First-principles data

r²SCAN predicts that Sr<sub>2</sub>ZrTiO<sub>6</sub> (Fm-3m, no. 225) (+2% biaxial strain in the (111) plane) has a V/N of 13.4 Å³ per atom.

PET-OMAD-S (machine-learned potential) gives CoNi<sub>3</sub>Si<sub>8</sub> (Pmmm, no. 47) (-2% biaxial strain in the (001) plane) a V/N of 12.5 Å³ per atom.

PBE0@PBE predicts that ordered Hf<sub>0.4</sub>Zr<sub>0.6</sub>O<sub>2</sub> (C2/m, no. 12) (+4.5% shear strain between [001] and [010]) has a calculated direct gap E<sub>g</sub>,dir of 6.289 eV.

MACE-MPA-0 (machine-learned potential) predicts that Au2SnCO (Amm2) has a V/N of 17.7 Å³ per atom.

SCAN gives rhombohedral Sb (-1.2% uniaxial strain along [0001]) a calculated VBM–CBM gap of 0.00 eV. In the lab, unstrained Sb (amorphous) shows a band gap of 0.1 eV.

SevenNet-l3i5 (machine-learned potential) predicts that rock-salt InAs (Fm-3m, no. 225) has a B<sub>0</sub> of 58 GPa. When it is measured, the bulk modulus is 40.6 GPa (rock-salt, high-pressure phase, extrapolated to zero pressure, EDXD).

RPBE predicts that In<sub>2</sub>Sn<sub>5</sub> (C2/m, no. 12) (remark: doubtful: it includes the strain energy of another functional's geometry) has an E<sub>form</sub> of 0.05 eV/atom.

WC predicts that WP (P-6m2, no. 187) has a V/N of 14.4 Å³ per atom. In the lab, WP (Pnma) shows a volume of 14.39 Å³/atom (diffraction).